hybrid DFT (HSE06) run on SrCd2Sb2 (P-3m1) finished: a = 4.745 Å, cell parameter along the c axis = 7.857 Å [measured: a = 4.709, c = 7.822 Å (diffraction)]
G₀W₀@PBE run on natrotantite (Na2Ta4O11), structure from r2SCAN relaxation finished: calculated band gap Eg = 5.19 eV [measured: band gap = 4.3 eV (powder)]
r2SCAN0 run on cubic rubidium tetrahydroborate (F-43m) finished: volume per atom = 13.8 Å³ per atom
r2SCANh run on wittichenite (BiCu3S3) finished: E_f = -0.33 eV per atom [measured: formation enthalpy = -210 kJ/mol (at 298 K, by electromotive force measurements)]
r2SCAN+D3 run on brucite Mg(OH)2 (P-3m1) finished: highest Γ phonon frequency (with NAC) = 3860 1/cm
BLYP run on half-Heusler ErPdSb finished: volume per atom = 24.8 Å³ per atom
BLYP run on FeGe(OH)6 (P1) finished: calculated direct band gap = 0.17 eV
hybrid DFT (HSE06) run on RbSc(SeO3)2 (P63mc) finished: volume per atom = 17.3 Å³ per atom [measured: volume = 16.57 Å³/atom (298 K, diffraction)]